Calculated properties

Formula  Space group  System  Functional  Remark  Atomic volume [Å3/atom]  observed
GeSiO4  Cmmm  -0.75% biaxial strain in the (001) plane  DFT-PBE  -  9  -
rock-salt RbI  -  -  DFT-r2SCAN  -  51  volume 49.21 Å³/atom (diffraction)
VN  Fm-3m, cubic  -  DFT-r2SCAN  -  9  volume 8.82 Å³/atom (293 K, diffraction)
BaZrGe2O7  Imma  -  DFT-PBE  -  12  -
Ga2SeS  P-6m2, hexagonal  -  PBE+D3(BJ)  -  23  -
LaRu2P2  I4/mmm, tetragonal  -  BLYP  -  19  -
Pb  Fm-3m, cubic  -  DFT-PBE  -  32  volume 30.32 Å³/atom (diffraction)
NiAs-type AuSn  -  at 2 GPa  DFT-PBE  -  23  AuSn (P63/mmc) at ambient pressure: volume 22.35 Å³/atom (diffraction)
MgHgO2  P3m1, trigonal  -  PET-OMat-S (machine-learned potential)  -  15  -
Cd4SeTe3  P-4m2  -  DFT-PBEsol  doubtful  33  -
t-HfO2  -  -  PET-OMAD-S (machine-learned potential)  -  11  HfO2 (P21/c): volume 11.53 Å³/atom (diffraction)
Mg3P2  P-3m1, trigonal  -  PET-OMat-S (machine-learned potential)  -  20  Mg3P2 (Pn-3m): volume 20.75 Å³/atom (diffraction)
Ge5Si  P3m1, trigonal  at 0.5 GPa  Tersoff (force field)  -  22  -
Mn4N  Pm-3m, cubic  -  DFT-PBEsol  doubtful  10  volume 11.57 Å³/atom (diffraction)
CoAl3  P4/mmm, tetragonal  uniaxial [100] strain of -1.2%  RPBE  -  14  -
TaNbC2  P-6m2, hexagonal  -2.4% isotropic strain within the (11-20) plane  DFT-PBE  -  11  -